## CaSnZr2Se6 [P4/mmm, no. 123]
SevenNet-l3i5 (machine-learned potential) results
V/N: 29.0 Å³/atom

## In8P7As [Fmm2]
PET-OMAD-S (machine-learned potential) results
shear modulus (VRH average): 30.93 GPa
VRH-averaged elastic modulus E: 79.80 GPa
VRH Poisson's ratio: 0.290
empirically estimated Vickers hardness: 4.670 GPa
longitudinal sound speed in the polycrystalline material: 4.631 km s⁻¹
S-wave velocity of the polycrystalline material: 2.518 km s⁻¹

## W3Mo5N8 [P-3m1], -3% uniaxial strain along [1-100]
PET-OMat-S (machine-learned potential) results
strain energy per atom: 14.54 meV atom⁻¹
longitudinal stress in uniaxial tension (+) or compression (−): -15.34 GPa

## Sn3S2Se [P-3m1]
LDA results
V/N: 23.9 Å³/atom

## AlMoPt2 [Pmm2, no. 25]
r2SCAN results
calculated density: 14.25 g/cc
avg. NN distance r_NN: 2.690 Å
a: 2.741 Å
b: 4.465 Å
unit-cell parameter c: 4.884 Å
average distance from the Al site to its 12 nearest neighbors: 2.765 Å

## SnMgO2, 2D slab
PBE results
avg. NN distance r_NN: 2.065 Å
thickness excluding van der Waals radii: 1.474 Å
a: 3.934 Å
average distance from the Mg site to its 4 nearest neighbors: 1.999 Å

## InGa4As5 [R3m, no. 160]
GFN1-xTB (tight binding) results
V/N: 24.2 Å³/atom

## RuPd2NiSi8 [Cm]
PET-OMat-S (machine-learned potential) results
V/N: 15.2 Å³/atom

## Sr3Zr2PbO9 [P4/mmm, no. 123]
mBJ results
harmonic mean of the directional hole effective masses: 0.626 m_e

## SnSe (stannous selenide), 2D slab
r2SCAN+rVV10 results
ionization potential: 4.22 eV

## LaScTa2O8 [P2, no. 3]
r2SCAN results
V/N: 12.8 Å³/atom

## Ta [Im-3m]
PBE results
density of states within about 0.2 eV of the Fermi energy: 1.352 states/eV per atom
mean carrier speed at the Fermi energy: 5.867 10⁵ m/s

## hexagonal DyH3O3
r2SCAN results
theoretical energy gap: 1.46 eV

## MgSiO3 (magnesium metasilicate) [R3c, no. 161]
RPBE results
harmonic mean of the directional hole effective masses: 1.892 m_e

## Na6Cl5I [Cmmm]
LDA results
remark: doubtful
harmonic mean of the directional hole effective masses: 1.260 m_e

## InGaAl5As7 [Cm], -1% uniaxial strain along [010]
GFN1-xTB (tight binding) results
strain energy per atom: 0.467 meV atom⁻¹
longitudinal stress in uniaxial tension (+) or compression (−): -0.685 GPa

## VO2 (vanadium(IV) oxide) [Pmc21, no. 26]
PBE results
remark: not the ground state
V/N: 11.0 Å³/atom
expt.: VO2 (P21/c): volume = 9.84 Å³/atom (diffraction)

## HfSiSe (hafnium silicon selenide) [P4/nmm, no. 129]
PBE results
remark: without LO-TO splitting
ω_max(Γ): 334 cm-1

## TaZrSi2 [R-3m], +1% biaxial strain in the (0001) plane
MACE-MPA-0 (machine-learned potential) results
lowest q = 0 optical phonon frequency ν_opt (minus sign if imaginary): 133.6 cm-1

## ZrCo3B2 [P6/mmm]
LDA results
remark: doubtful: it includes the strain energy of another functional's geometry
ΔE_f: -0.69 eV per atom

## α-caesium chloride [Pm-3m, no. 221], (001)-plane biaxial strain: +0.5%
revPBE results
V/N: 38.1 Å³/atom
expt.: unstrained CsCl (Pm-3m): volume = 34.84 Å³/atom (diffraction)

## HfWO5 [Pmc21, no. 26]
SevenNet-0 (machine-learned potential) results
lowest q = 0 optical phonon frequency ν_opt (minus sign if imaginary): 31.32 cm-1

## cubic CsO4Cl [F-43m, no. 216], uniaxial strain ε = -1% along [110]
LDA results
V/N: 18.4 Å³/atom
expt.: unstrained CsO4Cl (F-43m): volume = 21.01 Å³/atom (diffraction)

## SiGe5N8 [Pm, no. 6]
PBE results
a: 8.068 Å
b: 3.091 Å
unit-cell parameter c: 8.082 Å
calculated density: 4.784 g/cc
avg. NN distance r_NN: 1.827 Å
interaxial angle β in the conventional cell: 119.9 °

## W2CrO9 [Cmmm, no. 65]
PBE results
ΔE_f: -1.81 eV per atom

## SbGa3O6 [R3, no. 146]
PBEsol results
ΔE_f: -1.68 eV per atom

## Ba2SrTi3O9 [Cm, no. 8]
rigid-ion Morse (force field) results
remark: doubtful
shear modulus (VRH average): 89.51 GPa
VRH-averaged elastic modulus E: 227.3 GPa
VRH Poisson's ratio: 0.270
longitudinal sound speed in the polycrystalline material: 7.044 km s⁻¹
S-wave velocity of the polycrystalline material: 3.956 km s⁻¹
Debye temperature (elastic): 563.5 K

## RbFeGe3O8 [C2, no. 5]
PBE+U results
a: 9.340 Å
b: 14.19 Å
unit-cell parameter c: 7.676 Å
interaxial angle β in the conventional cell: 115.9 °

## BaSrMgTeO6 [F-43m, no. 216]
PBEsol results
remark: without LO-TO splitting
ω_max(Γ): 747 cm-1

## TiMnS4 [P21/c, no. 14]
LDA results
remark: doubtful
ΔE_f: -0.98 eV per atom

## KLaHf2O6 [P4/mmm, no. 123]
r2SCAN+D3(BJ)-ATM results
B_0: 181 GPa

## WMoS2Se2 [Pm, no. 6], (001)-plane biaxial strain: -0.5%
GFN1-xTB (tight binding) results
V/N: 18.1 Å³/atom